Simulation summary

DFT-r2SCAN run on Ba3Fe10SnO20 [C2/m, no. 12] finished: calculated band gap = 1.77 eV
DFT-r2SCAN run on Mn3Co4Al [I4/mmm], (101) surface finished: E_surf = 2.65 J/m2
DFT-r2SCAN run on Ti4MoRe5 [P4/mmm, no. 123] finished: shear modulus G = 102 GPa, Young's modulus (Y) = 270 GPa
DFT-r2SCAN run on CuInAl4S8 [R3m] finished: density ρ = 3.48 g/cm^3, energy relative to the most stable decomposition products = 29 meV/atom, E_coh per atom = 4.22 eV per atom
DFT-r2SCAN run on UCu4Si2 [Pnnm, no. 58] finished: mean surface energy of the equilibrium morphology = 1.479 J/m2, flatness of the Wulff construction = 1.06, elongation of the Wulff polyhedron = 1.01, ECS sphericity = 0.95, 5 nm particle formation energy = -0.071 eV per atom
a fit to the RPA's screening (on r2SCAN's bands) run on Sc2H3As3O9 [Pnma, no. 62] finished: reciprocal screening length = 1.31 Å⁻¹
DFT-r2SCAN run on CsCl-type GdCd [Pm-3m], (210) surface finished: work function = 3.37 eV
DFT-r2SCAN run on zircon GdVO4 finished: B0 = 134 GPa [experimental value: bulk modulus 114.6 GPa (powder, ultrasonic measurements)]
DFT-r2SCAN run on In3Te4 [R-3m, no. 166] (remark: on (0001)) finished: potential of zero charge (r2SCAN) = 0.35 V, area-specific electrochemical double-layer capacitance at the r2SCAN level = 10.9 μF/cm²
r2SCAN+rVV10 run on Sc6Rh7Al16 [Fm-3m, no. 225] finished: density ρ = 5.10 g/cm^3, energy relative to the most stable decomposition products = 5 meV/atom, E_coh per atom = 5.23 eV per atom, N(EF) = 0.48 per eV per atom
r2SCAN+rVV10 run on Mg3CdSe4 [Pmn2_1, no. 31], neutral Se monovacancy (VSe), selenium chemical potential at its upper limit finished: formation enthalpy = 3.82 eV
r2SCAN+rVV10 run on SrCaSmBiO6 [P-1] finished: density ρ = 6.60 g/cm^3, energy relative to the most stable decomposition products = 15 meV/atom
DFT-PBEsol run on Fe2GeSi [P4/mmm, no. 123], (001) surface, NM calculation finished: work function = 4.45 eV
r2SCAN+rVV10 run on AgGaTeS [Cc, no. 9] finished: E_f = -0.43 eV per atom
DFT-r2SCAN run on MnIrO4 [Cmmm, no. 65] finished: mean surface energy of the equilibrium morphology = 1.51 J/m2, area fraction of the dominant facet family in the Wulff shape = 38 %, flatness of the Wulff construction = 1.5, elongation of the Wulff polyhedron = 1.091, ECS sphericity = 0.89, 5 nm particle formation energy = -1.316 eV per atom
DFT-r2SCAN run on Tb2TiAl9 [P4/mmm, no. 123] finished: spin polarization of the current (negative for minority spin) = 0.00 %, min. plasma freq. over all directions = 4.68 eV, intraband plasma frequency maximised over crystal directions = 4.98 eV, resistivity scaling figure of merit ρ0 × λ = 18.0 10⁻¹⁶ Ω m², ρ0λ along the optimal transport axis = 16.7 10⁻¹⁶ Ω m², highest ρλ among the transport axes = 21.4 10⁻¹⁶ Ω m²